Calculated properties

According to r2SCAN+D4, Ga$_{2}$SeS (P6$_{3}$mc, #186) ((0001) in-plane biaxial strain of -0.5%) has an average volume per atom of 23.0 Å^3/atom.
According to MACE-MPA-0 (machine-learned potential), ScGaGeSiO$_{7}$ (P1, #1) has an average volume per atom of 11.7 Å^3/atom.
At the revPBE level, SrZr$_{3}$O$_{6}$ (R32, #155) (remark: doubtful: the gap is so narrow that the bands may be crossed or inverted) shows a theoretical E$_{g}$ (direct) of 0.192 eV.
According to DFT-PBE, LaSi2NbO8 (I-4m2) has an average volume per atom of 12.1 Å^3/atom.
According to DFT-PBE, NaTlO2 (R-3m) has an average volume per atom of 14.1 Å^3/atom.
At the rSCAN level, WMoSe$_{6}$ (P4mm, #99) (remark: doubtful) shows a D(E) averaged from about 0.2 eV below to about 0.2 eV above E$_{F}$ of 0.301 states/eV per atom.
According to DFT-PBE, In$_{3}$GaSe$_{3}$S (P3m1, #156) has a theoretical E$_{g}$ (direct) of 0.403 eV.
According to DFT-PBEsol, Fe$_{4}$Co$_{5}$Pd (Cmmm, #65) has a D(E) averaged from about 0.2 eV below to about 0.2 eV above E$_{F}$ of 0.942 states/eV per atom, a spin polarization P close to the Fermi level of -63.20 % and a largest local spin magnetic moment μ$_{spin}$ of 2.587 Bohr magnetons.
According to rev-vdW-DF2, AlB5N4P2 (Amm2) has an average volume per atom of 11.9 Å^3/atom.
At the PET-OMat-S (machine-learned potential) level, L21 ScAg$_{2}$In shows a G$_{Hill}$ of 25.86 GPa, a modulus of elasticity (Hill average) of 70.15 GPa, a C$_{11}$ of 91.57 GPa, a C$_{12}$ of 76.34 GPa, a C$_{44}$ of 54.86 GPa and a Poisson's ratio (Voigt–Reuss–Hill average) of 0.356.
According to PET-OMat-S+D3(BJ) (machine-learned potential), Al$_{2}$AsSb (P3m1, #156) (constrained to the Ga$_{2}$AsSb lattice) has a bulk elastic modulus of 61 GPa.
According to DFT-PBEsol, Ni$_{2}$CuSn (Fm-3m, #225) has a formation energy per atom of -0.16 eV per atom.
According to DFT-r2SCAN, Pd$_{4}$Al$_{3}$Ga (R3, #146) has a D(E) averaged from about 0.2 eV below to about 0.2 eV above E$_{F}$ of 0.234 states/eV per atom.
At the DFT-PBE level, Pb$_{2}$SnHfO$_{6}$ (R3m, #160) (-3% [11-20] uniaxial strain) shows an a-axis lattice constant of 5.863 Å, a length of lattice vector c of 14.70 Å, a ρ of 9.389 g/cm^3, a nearest-neighbor distance averaged over all atoms of 2.130 Å, a minimum distance from O to its nearest neighbors of 2.025 Å and a maximum distance from O to its first-shell neighbors of 2.165 Å.
At the PET-OMat-S (machine-learned potential) level, CuNiF$_{4}$ (Cmmm, #65) (-3% [100] uniaxial strain) (remark: doubtful: it relaxed to a cell whose proportions differ from the given one's by over 8%) shows an average volume per atom of 11.4 Å^3/atom.
According to DFT-PBE, ScAlBN$_{3}$ (P3m1, #156) has a harmonic average of the effective mass of holes over crystal directions of 1.362 m₀.
According to DFT-r2SCAN, TiTa (Cmmm, #65) (-0.8% [100] uniaxial strain) has an average volume per atom of 17.5 Å^3/atom.
At the DFT-PBEsol level, InGa2Al3P6 (Cm) (+0.8% uniaxial strain along [001]) shows an a-axis lattice constant of 12.95 Å, a lattice parameter b of 3.895 Å, a length of lattice vector c of 11.15 Å, a ρ of 3.410 g/cm^3, a nearest-neighbor distance averaged over all atoms of 2.372 Å and a minimum distance from P to its nearest neighbors of 2.343 Å.
According to DFT-PBEsol, CoZrNi$_{2}$Si$_{4}$ (Pm, #6) (constrained to the CoPtNi$_{2}$Si$_{4}$ lattice) has a nearest-neighbor distance averaged over all atoms of 2.267 Å and a ⟨d⟩ from the Zr site to its 10 NNs of 2.807 Å.
At the DFT (LDA) level, wurtzite CdTe (P6$_{3}$mc, #186) shows a theoretical E$_{g}$ (direct) of 0.704 eV. As measured, CdTe (P63mc) has a band gap of 1.47 eV (film, UV-Vis absorption).
At the PET-OMat-S+D3(BJ) (machine-learned potential) level, HfSnS$_{2}$Se$_{2}$ (P3m1, #156) ((0001) in-plane biaxial strain of -1.5%) shows an average volume per atom of 23.1 Å^3/atom.
At the DFT-r2SCAN level, cubic CsPbI$_{3}$ shows a bulk elastic modulus of 17 GPa. When CsPbI3 (orthorhombic Pnma) is measured, the bulk modulus is 27.7 GPa (298 K, synchrotron XRD).
At the DFT (LDA) level, NbSiC2 (Cm) shows a mean first-shell distance ⟨R⟩ for the Nb site of 2.166 Å.
At the HSE06@PBE level, a 2D form of AgInI$_{2}$ (uniaxial strain of +0.8% parallel to the shortest primitive vector) shows a CBM depth below vacuum of 3.19 eV.